Computed values

When MgMn6Sn6 [P6/mmm] (spins alternating (10-11) planes) is calculated with PBE, the density of electronic states g(E) within roughly 0.4 eV on either side of the Fermi level is 0.769 states/eV per atom, the largest single-site spin moment (m$_{max}$) is 2.959 Bohr magnetons and the ΔE vs. FM start is 69.42 meV per Mn atom. In experiments on MgMn6Sn6 (P6/mmm), the ordered moment is 2.29 μB (single crystal, for Mn, 5 K, single-crystal neutron diffraction).